Calculated properties

ordered Cd₀.₆Zn₀.₄O (R3̄m), at the lattice parameters of Mg₃Zn₂O₅ by DFT (PBEsol) => hole mass (harmonic mean over directions) 0.627 m_e
Cl₆Cs₂TiW (P3̄m1) by DFT (PBE) => density of states within about 0.2 eV of the Fermi level 0.270 states/eV per atom
MoTiN2 (P4/mmm) by DFT (PBE) (remark: doubtful: it includes the strain energy of another functional's geometry) => formation energy -0.88 eV per atom
rock-salt NbC (Fm-3m), -3% biaxial strain in the (111) plane by DFT (PBEsol) => volume 10.6 Å³ per atom; vs experiment: unstrained NbC (Fm-3m): volume = 11.16 Å³/atom (diffraction)
CdMnSe2 (C2/m), +0.5% biaxial strain in the (010) plane by DFT (PBE) => computed band gap 0.31 eV
La-123 (LaBCO) by DFT (PBEsol) => lattice constant a 3.870 Å, lattice constant b 3.916 Å, lattice constant c 11.67 Å, density 6.726 g/cm³, mean distance to the nearest neighbour 2.100 Å, shortest distance from Cu to its first shell of neighbours 1.852 Å; vs experiment: a = 3.897, b = 3.934, c = 11.791 Å (X-ray powder diffraction, on the paper's own axes)
palmierite-type O₈P₂Sr₃, (0001) in-plane biaxial strain of +1.6% by DFT-LDA => lattice constant a 5.392 Å, lattice constant c 19.33 Å, density 4.635 g/cm³, mean distance to the nearest neighbour 1.749 Å, shortest distance from Sr to its first shell of neighbours 2.373 Å, longest distance from Sr to its first shell of neighbours 2.752 Å; vs experiment: unstrained O8P2Sr3 (trigonal, R-3m): density = 4.53 g/cm³; unstrained O8P2Sr3 (R-3m): a = 5.388, c = 19.786 Å (300 K, diffraction)
LaNi₃ (R3̄m), (0001) in-plane biaxial strain of -0.5% by DFT (PBEsol) (remark: doubtful) => density of states within about 0.4 eV of the Fermi level 0.816 states/eV per atom